First-principles data

Formula & Symmetry & Case & Functional & Remark & Computed band gap Eg [eV] & observed \\
\hline
Al2AsSb & Pmn21 & at 4.5 GPa & DFT-HSE06 & - & 1.36 & - \\
RbC2N2Br & C2/m, no. 12 & - & DFT-HSE06 & - & 6.69 & - \\
CdRhNiHg & F-43m, no. 216 & - & HISS & - & 0.00 & - \\
MoRuP & P-62m, no. 189 & on the lattice of ZrRuP & DFT-r2SCAN & - & 0.00 & unstrained MoRuP (Pnma): band gap 0 eV (a metal, no gap) \\
BaInGeH & P3m1, no. 156 & - & DD-RSH-CAM & - & 0.65 & - \\
In3AlSe6 & R3, no. 146 & on the lattice of In3AlS6 & DFT-r2SCAN & - & 1.31 & - \\
Sb3O4I & P4/mmm & - & DFT-PBEsol & - & 0.75 & - \\
SrZnO2 & R-3m, no. 166 & -2.4% biaxial strain in the (0001) plane & LC-ωPBE & - & 9.27 & SrZnO2 (Pnma): band gap 3.95 eV (nanostructure, optical absorption edge) \\
TeSe2 & R-3m, no. 166 & - & HSE06+D3(BJ) & - & 0.40 & - \\
CsRbPb2Cl6 & Pmn2_1, no. 31 & on the lattice of CsRbPb2Br6 & DFT-HSE06 & - & 4.19 & - \\
HOF & P2_12_12_1, no. 19 & at 1 GPa & DD-RSH-CAM & - & 11.86 & - \\
La6InAgZn4 & I4/mmm, no. 139 & on the lattice of Y6InAgZn4 & DFT (LDA) & - & 0.00 & - \\
FrLuSe2 & R-3m, no. 166 & - & DFT-HSE06 & - & 2.64 & - \\
GaAlBiSb & Cc & - & DFT-PBEsol & - & 0.00 & - \\
AlGaTe5 & I-4, no. 82 & - & DFT-HSE06 & - & 1.85 & - \\
Ca3Zn2Ga & P4/mmm, no. 123 & - & DFT-HSE06 & - & 0.00 & - \\
In3Ga5As8 & R3m & on the lattice of In3Ga5P8 & DFT-PBEsol & - & 0.33 & - \\
HfSiO4 & I41/amd & - & RS-DDH & - & 8.11 & HfSiO4 (amorphous): band gap 6.0 eV \\
AlV3O6 & R3, no. 146 & - & DFT-r2SCAN & not the ground state & 0.00 & - \\
K2S2O5 & P21/m & -1.5% biaxial strain in the (001) plane & SCAN0 & - & 5.89 & - \\
In3GaSe4 & Cmcm, no. 63 & on the lattice of In3GaTe4 & HISS & - & 1.63 & - \\
K3Cu2AgC6 & C2/m, no. 12 & - & LC-ωPBE & - & 7.72 & - \\
Zr2Co2Ag & Immm & +1.5% biaxial strain in the (001) plane, other dimensions held & DFT-HSE06 & doubtful: it relaxed to a cell whose proportions differ from the given one's by over 8% & 0.00 & - \\
YBO2Se & Cmc21 & - & evGW0@r²SCAN & - & 4.48 & band gap 3.45 eV (optical) \\
Al2PAs & C2/m, no. 12 & - & DFT-HSE06 & - & 1.02 & - \\
TiSnPt3Se10 & P3m1, no. 156 & at 1.5 GPa & r²SCAN+D3(BJ) & - & 0.00 & - \\
Pt3AuZn2 & P4/mmm, no. 123 & - & SOGGA & - & 0.00 & - \\
In2Ga2N3As & Pmm2, no. 25 & on the lattice of In2Al2N3As & DFT-HSE06 & - & 0.00 & - \\
La2Ru4ZnGe3 & P-4m2, no. 115 & - & DFT-HSE06 & - & 0.00 & - \\
GaAl5P6 & P-4m2, no. 115 & at 3 GPa & M08-SO & - & 4.03 & - \\
BeZnSn2As4 & I-42m, no. 121 & - & revTPSS & - & 0.25 & - \\
LuCo2Ge2 & I4/mmm, no. 139 & +3% uniaxial strain along [001], other dimensions held & HISS & - & 0.00 & - \\